Computed values

When hexagonal TiHfN₂ (P-6m2, no. 187) (-2% biaxial strain in the (11-20) plane) is calculated with DFT (PBEsol), the atomic volume is 10.1 Å³ per atom. We ran CHGNet 0.3.0 (machine-learned potential) on TiCo6Ge6 (P6/mmm) (-1.2% biaxial strain in the (11-20) plane) and found that its atomic volume is 12.9 Å³ per atom. We ran RPBE on LiGaAsCl (I212121) (at 3 GPa) and found that its atomic volume is 22.7 Å³ per atom. We ran DFT (PBEsol) on beta-Li₃AsO₄ (+2.4% uniaxial strain along [001]) and found that its atomic volume is 10.7 Å³ per atom. We ran PET-OMAD-S (machine-learned potential) on m-HfO₂ (-1.5% uniaxial strain along [010]) and found that its atomic volume is 11.3 Å³ per atom. In experiments on unstrained HfO2 (P21/c), the volume is 11.53 Å³/atom (diffraction). When orthorhombic ZnMg₅O₆ (Cmmm, no. 65) (at 4 GPa) is calculated with DFT (PBEsol), the atomic volume is 9.2 Å³ per atom. We ran SevenNet-l3i5 (machine-learned potential) on hawleyite (CdS) (+1.5% biaxial strain in the (111) plane) and found that its atomic volume is 26.6 Å³ per atom. As measured, unstrained CdS (F-43m) has a volume of 24.81 Å³/atom (diffraction). We ran SevenNet-0 (machine-learned potential) on rhombohedral Zr₂Hf₃O₁₀ (R-3m, no. 166) and found that its atomic volume is 11.1 Å³ per atom. We ran RPBE on tetragonal Cu₂BaAs₂ (I4/mmm, no. 139) and found that its atomic volume is 22.0 Å³ per atom. We ran DFT (PBEsol) on CoPt2Ni (Cmmm) (+1.5% biaxial strain in the (100) plane) (remark: not the ground state) and found that its atomic volume is 13.1 Å³ per atom. We ran rev-vdW-DF2 on rhombohedral SnSb₂Te₄ (R-3m, no. 166) (-2.4% uniaxial strain along [11-20]) and found that its atomic volume is 32.4 Å³ per atom. Measurements on unstrained SnSb2Te4 (R-3m) find a volume of 31.94 Å³/atom (diffraction). When monoclinic Te₂As₂S (C2/m, no. 12) (+1.2% biaxial strain in the (100) plane) is calculated with DFT-LDA, the atomic volume is 25.0 Å³ per atom. When orthorhombic AlGa₂As₃ (Imm2, no. 44) is calculated with DFT (PBEsol), the atomic volume is 22.8 Å³ per atom. When tetragonal SnZrSr₂O₆ (I4/m, no. 87) (-2.4% biaxial strain in the (100) plane) is calculated with rigid-ion Morse (force field), the atomic volume is 13.4 Å³ per atom. We ran PET-OMAD-S (machine-learned potential) on rock-salt ZrN (Fm-3m, no. 225) (-1% uniaxial strain along [110]) and found that its atomic volume is 11.7 Å³ per atom. Experiment gives unstrained ZrN (Fm-3m) a volume of 11.99 Å³/atom (diffraction). We ran DFT (PBE) on tetragonal AlRuLa₂O₆ (P4/mmm, no. 123) (at 4 GPa) and found that its atomic volume is 11.6 Å³ per atom. When monoclinic GeSiO₄ (Cc, no. 9) (-0.8% biaxial strain in the (001) plane) is calculated with MACE-MPA-0 (machine-learned potential), the atomic volume is 16.2 Å³ per atom. When simple cubic Sn (started as R-3m) is calculated with SevenNet-l3i5 (machine-learned potential), the atomic volume is 29.5 Å³ per atom. When Sn (I41/amd) is measured, the volume is 27.05 Å³/atom (diffraction). When trigonal MoWS₃Se (P3m1, no. 156) (-3% uniaxial strain along [0001]) is calculated with PBE+D3(BJ), the atomic volume is 17.4 Å³ per atom. We ran RPBE on cubic AlCs₃F₆ (+1% uniaxial strain along [111]) and found that its atomic volume is 22.2 Å³ per atom. In experiments on unstrained AlCs3F6 (Fm-3m), the volume is 20.26 Å³/atom (diffraction). When tetragonal Zn₄RbAs₃ (P4/mmm, no. 123) is calculated with DFT (PBEsol), the atomic volume is 21.8 Å³ per atom. Experiment gives it a volume of 22.52 Å³/atom (200 K, diffraction). When tetragonal TiZrN₂ (P4/mmm, no. 123) (-1% uniaxial strain along [001]) is calculated with DFT (PBEsol), the atomic volume is 10.6 Å³ per atom. When Zn6Te5O (P31m) is calculated with DFT (PBEsol), the atomic volume is 24.5 Å³ per atom. When Ga2AlPAs2 (Pm) (-2% biaxial strain in the (001) plane) is calculated with GFN1-xTB (tight binding), the atomic volume is 22.1 Å³ per atom.